Simulation summary

Within WC, titanium substituting for zirconium (Ti_Zr) (site 3 of 5) in tetragonal Zr12PdIn3 [P4/mmm, No. 123] (Ti doping level: 8.33%) is found to have a density of states N(E) averaged over approximately EF ± 0.4 eV of 1.087 states/eV per atom.
Within DFT (r2SCAN), the (110) tetragonal Ni5CuAl4 surface [P4/mmm, No. 123] (thickness t = 8.1 Å) is found to have a surface energy per unit area of 1.8 J/m².
tetragonal TiNi [P4/nmm, No. 129] was studied in DFT (r2SCAN), where its volume per atom equals 13 Å³ per atom. In experiments on TiNi (P21/m), the volume is 13.69 Å³/atom (diffraction).
TaNb2MoCo12 [I4mm] was studied in hybrid DFT (HSE06), where its density of states N(E) averaged over approximately EF ± 0.4 eV equals 0.487 states/eV per atom.